[GGA-PBEsol] InYN2 (P21/m, no. 11), biaxially strained by +3% in the (010) plane: calculated bandgap = 0.35 eV
[r²SCAN] Sn2LaNaO6 (I-42m, no. 121): formation energy from the elements = -2.37 eV per atom
[GGA-PBEsol] NiVTe4 (P21/m), +1.2% uniaxial strain along [010]: distance from tellurium to the furthest atom in its first coordination sphere = 2.714 angstrom, average lateral strain = -0.485 %
[DFT-LDA] GaAlPBi (Pmm2, no. 25): formation energy from the elements = -0.11 eV per atom
[GGA-PBEsol] TiHfSrBaO6 (F-43m, no. 216): formation energy from the elements = -3.38 eV per atom
[GGA-PBEsol] SnHfS4 (Cmmm, no. 65), biaxially strained by -2.4% in the (001) plane: density of states N(E) averaged over approximately EF ± 0.2 eV = 0.098 states/eV per atom, strain energy = 10.81 meV per atom, half-trace of the in-plane stress tensor (compression negative) = -3.173 GPa
[GGA-PBEsol] CuInO (Cmme, no. 67), at 6 GPa: density of states N(E) averaged over approximately EF ± 0.2 eV = 0.139 states/eV per atom
[LDA+U] SnCdO2 (P4mm): orientationally averaged effective hole mass (harmonic average) = 0.650 m_0
[r²SCAN] Lu2Si3N4O3 (P-421m, no. 113): wavenumber of the lowest-lying optical phonon at the Brillouin zone centre (negative if imaginary) = 60.28 cm⁻¹
[HSE] MoWS2Se2, isolated sheet: CBM depth below vacuum = 3.90 eV
[GFN1-xTB (tight binding)] W2MoReS8 (P3m1) (remark: doubtful: it relaxed to a cell whose proportions differ from the given one's by over 8%): mean atomic volume = 17.3 Å³/atom
[SevenNet-0 (machine-learned potential)] NbTaC (R3m) (remark: without LO-TO splitting): highest phonon wavenumber at q = 0 (without LO–TO splitting) = 564 cm⁻¹
[GGA-PBEsol] CrNb3Ti2N6 (P3m1, no. 156), -2% strain applied along the [11-20] axis: average lateral strain = 0.630 %
[PET-OMAD-S (machine-learned potential)] Sn3Si5 (R3m, no. 160) (remark: without LO-TO splitting): highest phonon wavenumber at q = 0 (without LO–TO splitting) = 457 cm⁻¹
[GGA-PBEsol] TiZrPb2O6 (P4mm, no. 99): wavenumber of the lowest-lying optical phonon at the Brillouin zone centre (negative if imaginary) = 40.86 cm⁻¹, ε∞ (isotropic average) = 6.542, long-wavelength index of refraction (isotropic average) = 2.558, birefringence (ne − no) = -0.085; vs expt.: PbZr0.5Ti0.5O3 (alloy, P4mm): refractive index = 2.54 (film, ellipsometry at 633 nm); PbZr0.5Ti0.5O3 (perovskite, P4mm): electronic permittivity = 5.64 (film, spectroscopic ellipsometry)
[DFT-LDA] Rb2TeCl3I3 (R3m, no. 160): CBM effective mass = 0.45 m_0